First-principles data

rev-vdW-DF2 predicts that trigonal Hf2Zr2S3Se5 in P3m1, #156 (+3% equibiaxial strain in (0001)) has a calculated lowest direct band-gap energy E_dir of 0.911 eV.
DFT (LDA) gives tetragonal MgZn2WAs4 in I-42m, #121 a density of states within about 0.2 eV of the Fermi energy of 0.129 states/eV per atom.
DFT (r2SCAN) gives tetragonal Li2BaTiO4 in I-42m, #121 (+0.75% strain applied along the [001] axis) an avg. transverse strain ε_T of -0.180 %.
DFT (PBEsol) predicts that Cd7S4TeSe2 in Cm (remark: without LO-TO splitting) has a top zone-centre optical mode of 286 1/cm.
hybrid DFT (HSE06) gives rock-salt GaTe in Fm-3m a density of states within about 0.2 eV of the Fermi energy of 0.387 states/eV per atom and a ⟨v_F⟩ of 11.68 10⁵ m/s.
DFT (PBEsol) predicts that Zr2ZnSi2 in C2/c has an enthalpy of formation of -0.8 eV atom⁻¹.
DFT (r2SCAN) gives trigonal Ti2PtAl3 in P3m1, #156 a volume of 16 Å³ per atom.
DFT (r2SCAN) predicts that tetragonal Si7C in I-42m, #121 (at p = 5 GPa) has a volume strain ε_V of -3.857 %.
hybrid DFT (HSE06) gives K3P in P6/mmm (remark: doubtful) a calculated band gap of 0.2 eV.
DFT (LDA) predicts that monoclinic Tl3In2Cl2Br3 in Cm, #8 (-2.4% equibiaxial strain in (001)) has a volume of 31 Å³ per atom.
DFT (r2SCAN) predicts that C-type lutetium disilicate has a mass density of 6.238 g cm⁻³, an average nearest-neighbor distance of 1.731 angstrom, a cell length a of 6.758 angstrom, a lattice parameter b of 8.831 angstrom, a cell length c of 4.727 angstrom and an angle between the a and c axes of the conventional cell of 102.1 degrees. In the lab, Lu2Si2O7 (C2/m) shows a density of 6.23 g/cm³ (thortveitite type, monoclinic) and a = 6.762, b = 8.835, c = 4.711 Å (293 K, X-ray diffraction, on the paper's own axes).
DFT (r2SCAN) predicts that monoclinic Ge2BiGaTe5 in Cm, #8 has a ⟨d_NN⟩ (Ga site, 6-fold coordination) of 3.025 angstrom.